Simulation summary

Calculations on delta′-Ti2N (space group I41/amd, no. 141) (biaxially strained by -1.5% in the (001) plane) with LDA yield a mean atomic volume of 12 A^3/atom. In experiments on unstrained Ti2N (I41/amd), the volume is 12.58 Å³/atom (diffraction). Calculations on the hafnium niobium vanadium nitride HfNb2V3N6 (space group P3m1, no. 156) (+1% strain applied along the [11-20] axis) with GGA-PBE yield a mean atomic volume of 10 A^3/atom. With GGA-PBEsol, we obtain for Te (space group Pm-3m, no. 221) a mean atomic volume of 31 A^3/atom. As measured, Te (P3221) has a volume of 33.77 Å³/atom (diffraction). With GGA-PBE, we obtain for the barium calcium titanium oxide BaCaTi2O6 (space group P4/mmm, no. 123) a mean atomic volume of 12 A^3/atom. With PBE+D3(BJ), we obtain for CsHSO4 (space group P21/c, no. 14) (biaxially strained by -0.5% in the (100) plane) a mean atomic volume of 16 A^3/atom. Experimentally, unstrained CsHSO4 (P21/c) has a volume of 16.35 Å³/atom (diffraction). With r²SCAN, we obtain for ZnGeN2 (space group R3m) (at 7.5 GPa) a mean atomic volume of 11 A^3/atom. In the lab, ZnGeN2 (Pna21) at ambient pressure shows a volume of 11.40 Å³/atom (diffraction). Calculations on WMoO6 (space group Pm) (+3% biaxial strain in the (001) plane) with rVV10 yield a mean atomic volume of 13 A^3/atom. Calculations on rock-salt SrO (space group Fm-3m) with PBE+D3 (remark: doubtful) yield a mean atomic volume of 17 A^3/atom. As measured, it has a volume of 14.99 Å³/atom (diffraction). Calculations on the yttrium scandium nitride YSc7N8 (space group Cmmm, no. 65) with GGA-PBEsol yield a mean atomic volume of 12 A^3/atom. Calculations on ordered SnS0.5Se0.5 (space group R-3m, no. 166) (biaxially strained by -1% in the (10-10) plane) with GGA-PBE yield a mean atomic volume of 26 A^3/atom. With Stillinger-Weber (force field), we obtain for ordered HgS0.5Se0.5 (space group P3m1, no. 156) (biaxially strained by -2% in the (0001) plane) a mean atomic volume of 26 A^3/atom. With LDA, we obtain for ordered Ge0.3Si0.7 (space group Imm2, no. 44) a mean atomic volume of 20 A^3/atom.